Computed values

| Formula | Symmetry | System | Functional | Atomic volume [Å³ per atom] | lab value |
|---|---|---|---|---|---|
| BaSrZr2S6 | P-6m2 | at 0.5 GPa | PBEsol | 23.6 | - |
| InY₂N₃ | Immm, orthorhombic | - | PBE | 14.2 | - |
| CuAu-ordered Ga2PAs | P-4m2 | -1.6% biaxial strain in the (001) plane | PBE | 21.8 | - |
| rhombohedral silver bismuth selenide | - | - | PBEsol | 23.8 | volume 24.77 Å³/atom (diffraction) |
| T2-MgAl2C2 | P-3m1 | -1.6% biaxial strain in the (11-20) plane | PBEsol | 11.1 | unstrained MgAl2C2 (P-3m1): volume 11.49 Å³/atom (298 K, diffraction) |
| TiBaO₂S | P4/mmm, tetragonal | at 7.5 GPa | PBE+U | 15.8 | - |
| In2O3 | C2/m | - | PBEsol | 13.2 | In2O3 (R-3c): volume 12.61 Å³/atom (diffraction) |
| SnS2 | Fd-3m | - | PBE+D3(BJ) | 23.1 | - |
| Fe3Rh3AsP2 | Pm | - | PBE | 13.1 | - |
| MoTaGeSi₃ | Amm2, orthorhombic | - | PBEsol | 14.2 | - |
| NbWMo2 | Pm | - | PET-OMAD-S (machine-learned potential) | 15.9 | - |
| ZnGeNAs | P3m1, trigonal | - | PBE | 17.3 | - |
| Y5Bi3 | P63/mcm | - | PBEsol | 27.9 | Y5Bi3 (Pnma): volume 28.87 Å³/atom (diffraction) |
| Bi2VPO8 | I-4 | - | PBE | 12.6 | - |
| ScFe2 | Fd-3m | - | PBEsol | 13.3 | volume 14.53 Å³/atom (diffraction) |
| Cs (cesium) | P6₃/mmc, hexagonal | - | MS2 | 120.7 | Cs (Im-3m): volume 111.66 Å³/atom (78 K, diffraction) |